Within LAK, HfPtSi (F-43m) (+3% uniaxial strain along [001], other dimensions held) is found to have a computed E<sub>g</sub>^dir of 2.332 eV.
MnFe<sub>2</sub>Ni<sub>9</sub> (P4/mmm) was studied in MEAM (force field), where its elastic stiffness coefficient c<sub>44</sub> equals 103.8 GPa.
Within LDA, RuPt<sub>2</sub>NiSi<sub>2</sub> (R-3m) is found to have an atomic volume of 14.3 A^3/atom.
Within LAK, cubic Sr<sub>2</sub>NiMoO<sub>6</sub> is found to have a magnetic moment per atom of 0.20 μB per atom.
Within PBEsol, Cd<sub>4</sub>Hg<sub>2</sub>SeTe<sub>5</sub> (P3m1) ((0001)-plane biaxial strain: +1.2%) is found to have a cell parameter a of 4.608 Å, a lattice parameter c of 22.06 Å, a theoretical density of 6.418 g/cm3, an average nearest-neighbor distance of 2.786 Å, a min. Se–1NN distance of 2.677 Å and a maximum first-shell Se–neighbour separation r<sub>max</sub> of 2.740 Å.
Within PBEsol, LiZnNbO<sub>4</sub> (P4<sub>1</sub>22) (uniaxial strain ε = -0.8% along [001]) is found to have an atomic volume of 10.9 A^3/atom. Experimentally, unstrained LiZnNbO4 (P4122) has a volume of 11.07 Å³/atom (293 K, diffraction).
AuMg (P6<sub>3</sub>/mmc) was studied in PBE, where its theoretical density equals 8.622 g/cm3, its average nearest-neighbor distance equals 2.769 Å, its cell parameter a equals 4.243 Å, its lattice parameter c equals 5.468 Å and its avg. NN distance at the Mg site (6 neighbors) equals 2.805 Å.
Within PBEsol, an isolated sheet of NiClI (ε<sub>biax</sub> = -1% in plane) (remark: doubtful) is found to have a work function Φ of 5.81 eV.
Within PBEsol, A15 Cr<sub>3</sub>Si is found to have a cell parameter a of 4.465 Å, a theoretical density of 6.866 g/cm3 and an average nearest-neighbor distance of 2.299 Å. In the lab, it shows a = 4.558 Å (cubic) and a density of 6.4 g/cm³ (cubic, 298 K).
Within PET-OMAD-S (machine-learned potential), ordered Ge<sub>0.6</sub>Si<sub>0.4</sub> (R-3m) ((0001) biaxial strain, ε<sub>∥</sub> = +2.4%, ε<sub>⊥</sub> = 0) is found to have an energy difference ΔE with respect to the unstrained lattice of 13.44 meV/atom and an average in-plane stress (σ<sub>xx</sub> + σ<sub>yy</sub>)/2 (tensile > 0) of 3.980 GPa.
Mn<sub>3</sub>Fe<sub>3</sub>Ge<sub>2</sub> (P-6m2) (uniaxial strain ε = -4.5% along [0001]) was studied in CHGNet 0.3.0 (machine-learned potential), where its atomic volume equals 11.9 A^3/atom.
Within HSE03, a sheet of MoSSe (remark: doubtful) is found to have a CBM depth below vacuum of 4.26 eV.
KScZr<sub>2</sub>O<sub>6</sub> (Pmm2) (under 12 GPa pressure) was studied in PBEsol, where its maximum first-shell Zr–neighbour separation r<sub>max</sub> equals 2.062 Å and its relative change in volume ΔV/V<sub>0</sub> equals -9.618 %.
Within PBEsol, Ca<sub>2</sub>BiNbO<sub>6</sub> (Pmm2) is found to have a ΔE<sub>f</sub> of -2.42 eV/atom.
Within r²SCAN+D4, ordered CdSe<sub>0.5</sub>Te<sub>0.5</sub> (R3m) ((0001)-plane biaxial strain: +1.5%) is found to have an energy difference ΔE with respect to the unstrained lattice of 3.361 meV/atom and an average in-plane stress (σ<sub>xx</sub> + σ<sub>yy</sub>)/2 (tensile > 0) of 1.145 GPa.
NaMgHBr<sub>2</sub> (Pmmm) (under 0.5 GPa pressure) was studied in HSE06@PBE, where its computed band gap equals 4.79 eV.
MnFe<sub>3</sub> (Pm-3m) ((001) biaxial strain, ε<sub>∥</sub> = +1.5%, ε<sub>⊥</sub> = 0) was studied in MEAM (force field) (remark: without LO-TO splitting), where its highest optical phonon frequency at Γ equals 202 cm-1.
AuInV<sub>4</sub>Se<sub>8</sub> (F-43m) was studied in MACE-MPA-0 (machine-learned potential), where its bulk elastic modulus equals 66 GPa.
NaTiS2 (R-3m) was studied in PET-OMat-S (machine-learned potential), where its atomic volume equals 18.5 A^3/atom. In experiments on it, the volume is 17.87 Å³/atom (diffraction).
SrAl<sub>2</sub>PbO<sub>6</sub> (R32) was studied in PBE (remark: doubtful: the gap is so narrow that the bands may be crossed or inverted), where its computed E<sub>g</sub>^dir equals 0.022 eV.
Si<sub>5</sub>C<sub>3</sub>Ge<sub>2</sub> (I-4m2) was studied in PBEsol, where its atomic volume equals 13.8 A^3/atom.
Cu2AuIn (F-43m) was studied in PET-MAD-S 1.6 (machine-learned potential), where its ΔE<sub>f</sub> equals -0.01 eV/atom.
An isolated sheet of MoS<sub>2</sub> (in-plane uniaxial ε = -1.6%, ⊥ shortest lattice translation) was studied in PET-OMAD-S (machine-learned potential), where its lowest optical phonon frequency at Γ (imaginary shown as negative) equals 263.4 cm-1.
CuCoSeTe (R3m) was studied in PBEsol, where its atomic volume equals 16.8 A^3/atom.